r2SCAN+rVV10 gives Cs2RbInI4 in P2/m a theoretical band gap of 3.14 eV.

DFT-HSE06 predicts that ZnTiN2 (zinc titanium nitride) in P3m1, #156 has a theoretical band gap of 2.15 eV.

DFT-PBEsol gives Sr2AuAs in R3m, #160 a theoretical band gap of 0.22 eV.

DFT-PBEsol gives La2GaAl2Ge in P-6m2, #187 (biaxial ε∥ = +0.5%, (0001) plane) a theoretical band gap of 0.00 eV.

HISS+SOC gives Ba8P4SO in C2/m, #12 a theoretical band gap of 1.95 eV.

DFT-HSE06 predicts that PbSnO3 (lead metastannate) in R3m, #160 has a theoretical band gap of 2.63 eV. In the lab, PbSnO3 (Fd-3m) shows a band gap of 2.8 eV (powder, UV-vis diffuse reflectance).

MS2 gives wakefieldite (yttrium orthovanadate) a theoretical band gap of 3.24 eV. Experimentally, it has a band gap of 3.8 eV (zircon, single crystal, optical absorption and reflectance).

DSH gives B2PAs in P-4m2 (at 8 GPa) a theoretical band gap of 1.79 eV.

DFT-HSE06 predicts that BaAg2HfSe3S in P1, #1 (remark: doubtful: the cells may differ in a second way, such as a distortion that only some of them made, so their differences needn't come from the stated change) has a theoretical band gap of 1.91 eV.

HSEsol gives NaLiCdO2 in C2/m, #12 ((001) in-plane biaxial strain of +2.25%, no out-of-plane cell relaxation) a theoretical band gap of 2.37 eV.

DFT-PBEsol predicts that GaAl2P3 in I-4m2, #119 has a theoretical band gap of 1.45 eV.

BEEF-vdW predicts that Ni3Al2Si in P4/mmm, #123 has a theoretical band gap of 0.00 eV.

HISS+SOC gives La3SbBiAs in C2/c (at 0.5 GPa) a theoretical band gap of 0.00 eV.

HSEsol gives Ti2CuPd5 in I4/mmm, #139 a theoretical band gap of 0.00 eV.

SCAN+rVV10 gives Bi2O2Se (bismuth oxyselenide) in I4/mmm, #139 ((110) in-plane biaxial strain of +3%, no out-of-plane cell relaxation) a theoretical band gap of 0.52 eV.

optB88-vdW predicts that Y2In2AlN5 in R-3m, #166 (shear strain of +3% between the [0001] and [11-20] directions) has a theoretical band gap of 1.41 eV.

DFT-HSE06 predicts that MgLiTe2 in Amm2, #38 has a theoretical band gap of 0.00 eV.

rSCAN predicts that HfZr2Pt3Zn3 in Amm2, #38 has a theoretical band gap of 0.00 eV.

r2SCAN0 gives Be2CdHgTe4 in I-4, #82 a theoretical band gap of 2.86 eV.

DFT-HSE06 gives Ga3Al2N4P in Cm, #8 a theoretical band gap of 1.32 eV.

DFT (LDA) predicts that Li4AgBr5 in R3m has a theoretical band gap of 2.30 eV.

DFT-HSE06 gives pyrite-type ruthenium disulphide in Pa-3, #205 (at a pressure of 9 GPa) a theoretical band gap of 1.74 eV. When RuS2 (laurite, Pa-3) at ambient pressure is measured, the band gap is 1.4 eV (approximate value).

r2SCANh gives PbClI in P3m1, #156 a theoretical band gap of 3.53 eV.

vdW-DF-C09 predicts that CaMg5Se6 in C2/m, #12 (at a pressure of 4 GPa) has a theoretical band gap of 2.40 eV.

optB88-vdW predicts that cubic strontium fluoride (CaF2-type starting structure) has a theoretical band gap of 6.84 eV.

TM gives Cd3S2Se in C2/c, #15 a theoretical band gap of 0.20 eV.

PBEsol+D3 gives 3R-gallium(II) selenide (+2.4% uniaxial strain parallel to [1-100]) a theoretical band gap of 0.71 eV. Measurements on unstrained GaSe (R3m) find a band gap of 2.0 eV.

HISS predicts that BaCaBeSb2 in Cmc21, #36 has a theoretical band gap of 0.81 eV.

GLLB-SC predicts that Hf2N2Se in P-3m1, #164 has a theoretical band gap of 1.63 eV.

DFT (LDA) gives MgZn7S2O6 in P3m1, #156 a theoretical band gap of 1.48 eV.

DFT-r2SCAN gives Cu2Ga2S3Se in R3m a theoretical band gap of 0.00 eV. Measurements on CuGaS1.5Se0.5 (alloy, I-42d) find a band gap of 2.29 eV (experimental value quoted from Samanta).

rVV10 gives TiGaSi in Cmcm, #63 (+1.6% [010] uniaxial strain, lateral dimensions fixed) a theoretical band gap of 0.00 eV.